Crystal	Space group	System	Method	Remark	Result	lab value
I1 Ni1	Fm-3m	-	DFT-PBEsol	doubtful	resistivity at 300 K 14.9 μΩ cm	-
ordered Cd0.5Zn0.5Se	P3m1	-	DFT-PBEsol	-	shear modulus (Hill average) 19.63 GPa; Young's modulus (Hill average) 52.77 GPa; elastic constant C11 80.94 GPa; elastic constant C12 44.24 GPa; elastic constant C13 38.72 GPa	-
Ta	Im-3m	+1% biaxial strain in the (001) plane, other dimensions held	DFT-r2SCAN	-	resistivity times mean free path, ρλ (in the basal plane) 4.470 10⁻¹⁶ Ω m²; resistivity times mean free path, ρλ (along c) 4.333 10⁻¹⁶ Ω m²; energy relative to the unstrained cell 4.634 meV/atom; mean in-plane stress, positive in tension 4.140 GPa	-
ordered Hf0.5Zr0.5NbN2	I-4m2	-	DFT-PBEsol	-	elastic constant C33 677.7 GPa; elastic constant C44 85.23 GPa; Poisson's ratio (Hill average) 0.294; longitudinal speed of sound in a polycrystal 7.176 km/s; transverse speed of sound in a polycrystal 3.873 km/s; elastic Debye temperature 578.1 K	-
purple plague (AuAl2)	Fm-3m	at 7.5 GPa	DFT-r2SCAN	-	electron-phonon coupling constant λ 0.325; electrons' mean free path at 300 K 19.99 nm	-
antifluorite Na2Se	Fm-3m	-	DFT-PBEsol	-	shear modulus (Hill average) 15.53 GPa; Young's modulus (Hill average) 38.70 GPa; elastic constant C11 46.25 GPa; elastic constant C12 15.01 GPa; elastic constant C44 15.46 GPa	-
N1 Sr2	R-3m	in the Ca2N lattice	DFT-r2SCAN	-	mean distance to the nearest neighbour 2.490 Å; mean distance from the Sr site to its 3 nearest neighbours 2.490 Å	-
Ti2CuAl	I4/mmm	-	DFT (LDA)	-	density of states within about 0.2 eV of the Fermi level 1.176 states/eV per atom; mean Fermi velocity 3.210 10⁵ m/s	-
Al1 H3	R-3c	biaxially strained by +0.75% in the (0001) plane	DFT-PBE	-	volume 8.7 Å³/atom	unstrained Al1 H3 (Pnnm): volume 9.52 Å³/atom (293 K, diffraction)
Br1 Cs1 O3	R3m	-	PBE+D3(BJ)	doubtful: it includes the strain energy of another functional's geometry	formation energy -0.75 eV/atom	formation enthalpy -376 kJ/mol (hexagonal)
HfZrV2N4	Cmmm	-	DFT-PBEsol	not the ground state	density of states within about 0.2 eV of the Fermi level 0.727 states/eV per atom; spin polarisation near the Fermi level 36.00 %; largest spin moment on one atom 0.709 μB	-
rock-salt CaS	-	biaxially strained by +1.6% in the (111) plane	PET-OMat-S (machine-learned potential)	-	mean lattice thermal conductivity at 300 K 18.22 W/(m K); lattice thermal conductivity across the c axis at 300 K 18.11 W/(m K); lattice thermal conductivity along the c axis at 300 K 18.44 W/(m K); mean lattice thermal conductivity at 300 K with a single isotope of each element 19.30 W/(m K)	-